{"compound": "Ta2PdS6", "space_group": "C2/m, no. 12", "method": "HSE06 + spin-orbit coupling", "largest eigenvalue of the hole effective mass tensor [m_e]": 4.8, "valence band DOS mass [m_e]": 0.70, "effective density of states at the valence band edge at room temperature [cm^-3]": 1.5e+19}
{"compound": "Ta2NiS5", "space_group": "Cmcm, no. 63", "method": "HSE06 + spin-orbit coupling", "largest eigenvalue of the hole effective mass tensor [m_e]": 14, "valence band DOS mass [m_e]": 1.2, "effective density of states at the valence band edge at room temperature [cm^-3]": 3.2e+19}
{"compound": "orthorhombic PdSe2", "method": "HSE06 + spin-orbit coupling", "largest eigenvalue of the hole effective mass tensor [m_e]": 3.0, "valence band DOS mass [m_e]": 1.2, "effective density of states at the valence band edge at room temperature [cm^-3]": 3.4e+19}
{"compound": "Cu2HgSnSe2S2", "space_group": "C2", "method": "HSE06 + spin-orbit coupling", "largest eigenvalue of the hole effective mass tensor [m_e]": 1.2, "valence band DOS mass [m_e]": 0.88, "effective density of states at the valence band edge at room temperature [cm^-3]": 2.1e+19}
{"compound": "SrCuP", "space_group": "P63/mmc, no. 194", "method": "HSE06 + spin-orbit coupling", "largest eigenvalue of the hole effective mass tensor [m_e]": 0.94, "valence band DOS mass [m_e]": 0.37, "effective density of states at the valence band edge at room temperature [cm^-3]": 5.7e+18}
{"compound": "CaCuP", "space_group": "P63/mmc, no. 194", "method": "HSE06 + spin-orbit coupling", "largest eigenvalue of the hole effective mass tensor [m_e]": 0.81, "valence band DOS mass [m_e]": 0.33, "effective density of states at the valence band edge at room temperature [cm^-3]": 4.7e+18, "experiment": "CaCuP (P63/mmc): hole mass 0.44 m_e (film)"}
{"compound": "NiRh2Se4", "space_group": "C2/m, no. 12", "method": "hybrid DFT (HSE06)", "largest eigenvalue of the hole effective mass tensor [m_e]": 1.7, "valence band DOS mass [m_e]": 1.2, "effective density of states at the valence band edge at room temperature [cm^-3]": 3.2e+19}
{"compound": "CaIr2O6", "space_group": "P-31m, no. 162", "method": "hybrid DFT (HSE06)", "largest eigenvalue of the hole effective mass tensor [m_e]": 6.9, "valence band DOS mass [m_e]": 8.9, "effective density of states at the valence band edge at room temperature [cm^-3]": 6.6e+20}
{"compound": "Cu2HgSnTeSe3", "space_group": "Cm", "method": "HSE06 + spin-orbit coupling", "largest eigenvalue of the hole effective mass tensor [m_e]": 1.2, "valence band DOS mass [m_e]": 0.48, "effective density of states at the valence band edge at room temperature [cm^-3]": 8.3e+18}
{"compound": "Ag2SnSe3", "space_group": "Imm2, no. 44", "method": "HSE06 + spin-orbit coupling", "largest eigenvalue of the hole effective mass tensor [m_e]": 33, "valence band DOS mass [m_e]": 1.2, "effective density of states at the valence band edge at room temperature [cm^-3]": 3.4e+19}
{"compound": "CaAs", "space_group": "P-62m, no. 189", "method": "HSE06 + spin-orbit coupling", "largest eigenvalue of the hole effective mass tensor [m_e]": 0.54, "valence band DOS mass [m_e]": 0.45, "effective density of states at the valence band edge at room temperature [cm^-3]": 7.7e+18}
{"compound": "CuGeAsS", "space_group": "R3m, no. 160", "method": "HSE06 + spin-orbit coupling", "largest eigenvalue of the hole effective mass tensor [m_e]": 1.2, "valence band DOS mass [m_e]": 0.92, "effective density of states at the valence band edge at room temperature [cm^-3]": 2.2e+19}
{"compound": "Si2Se", "space_group": "Cmcm, no. 63", "method": "hybrid DFT (HSE06)", "largest eigenvalue of the hole effective mass tensor [m_e]": 2.3, "valence band DOS mass [m_e]": 0.54, "effective density of states at the valence band edge at room temperature [cm^-3]": 9.9e+18}
{"compound": "hexagonal-diamond Ge", "space_group": "P63/mmc", "method": "HSE06 + spin-orbit coupling", "largest eigenvalue of the hole effective mass tensor [m_e]": 0.59, "valence band DOS mass [m_e]": 0.18, "effective density of states at the valence band edge at room temperature [cm^-3]": 2e+18, "experiment": "Ge (Fd-3m): hole mass 0.3 m_e (298 K)"}
{"compound": "CaAgP", "space_group": "P-62m, no. 189", "method": "HSE06 + spin-orbit coupling", "largest eigenvalue of the hole effective mass tensor [m_e]": 0.44, "valence band DOS mass [m_e]": 0.18, "effective density of states at the valence band edge at room temperature [cm^-3]": 1.9e+18}
{"compound": "TlSe-type InGaSe2", "space_group": "I4/mcm, no. 140", "method": "HSE06 + spin-orbit coupling", "largest eigenvalue of the hole effective mass tensor [m_e]": 2.3, "valence band DOS mass [m_e]": 0.82, "effective density of states at the valence band edge at room temperature [cm^-3]": 1.9e+19}